Compound  Space group  Functional  Remark  Heat of formation [eV per atom]  experiment
hexagonal LaCu2  P6/mmm  B3LYP  -  -0.33  -
forsterite (Mg2SiO4)  Pnma  DFT-PBE  -  -2.81  formation enthalpy = -2170.4 kJ/mol, or -3.2135 eV/atom (olivine, 298.15 K)
half-Heusler HfPdSn  F-43m  rVV10  -  -0.63  -
orthorhombic Ag2GeS3  Cmc21  MS2  -  -0.19  formation enthalpy = -198 kJ/mol (298 K, EMF)
bismuthinite (Bi2S3)  -  SCAN  -  -0.31  formation enthalpy = -143.1 kJ/mol (298 K, tabulated standard enthalpy of formation)
tetragonal EuPd2Si2  I4/mmm  r2SCAN+D3  -  -0.87  -
B2 ScAl  Pm-3m  BEEF-vdW  -  -0.45  -
H3PO4  P21/c  r2SCAN0  -  -1.66  formation enthalpy = -303.37 kcal/mol
Li2Pd3B  P4332  B3LYP  -  -0.58  -
ε-Cu3Sn  Cmcm  DFT-PBEsol  -  -0.02  Cu3Sn (phase not stated): formation enthalpy = -8 kcal/mol (298 K)
monoclinic Ba2V2Te2O11  P21/m  BEEF-vdW  -  -2.23  -
Nb2CAs MAX phase  -  DFT-HSE06  -  -0.80  -
AgBiP2S6  P-1  optB86b-vdW  -  -0.30  -
monoclinic P2Se5  P21/c  DFT-PBE  -  -0.03  -
calcite-type FeBO3  -  HSE06+D3  D3 may have made this false  -2.15  -
wurtzite-derived Zn2PN3  -  vdW-DF-cx  -  -0.50  -
trigonal MnBr2  P-3m1  DFT-r2SCAN  -  -1.24  formation enthalpy = -384.9 kJ/mol (hexagonal, 298 K)
cubic perovskite KMnF3  Pm-3m  r2SCANh  -  -3.09  -
zircon-type ScPO4  I41/amd  LAK  -  -3.18  -
rhombohedral KBiSe2  R-3m  rev-vdW-DF2  -  -0.82  -
rhombohedral B4C  -  optB86b-vdW  -  -0.04  formation enthalpy = -71.1 kJ/mol, or -0.147 eV/atom (298.15 K)
argyrodite-type Ag7AsS6  -  OFR2  -  -0.10  formation enthalpy = -201 kJ/mol (by electromotive force measurements)
orthorhombic Ba5(BO3)3F  Pnma  DFT-r2SCAN  -  -3.14  -
chiolite (Na5Al3F14)  -  DFT-r2SCAN  -  -3.51  formation enthalpy = -7580 kJ/mol (298 K, thermochemical tables)
tetragonal Ba4Ga4SnSe12  P-421c  r2SCANh  -  -1.44  -
zinc-blende ZnSe  F-43m  DFT-HSE06  -  -0.87  formation enthalpy = -163 kJ/mol (298 K)
skutterudite CoP3  -  r2SCAN+D4  -  -0.54  formation enthalpy = -48.9 kcal/mol, or -0.53 eV/atom (298 K)
orthorhombic LuFeO3  Pnma  LAK  -  -2.83  -
L12 TaRh3  -  B3LYP  -  -0.78  -
alpha-Ta5Si3  I4/mcm  DFT-HSE06  -  -0.73  formation enthalpy = -335.4 kJ/mol
Sr2SnSe5  P21212  LAK  -  -1.29  -
CoSb3  Im-3  LAK  -  0.01  formation enthalpy = -15 kcal/mol (298 K)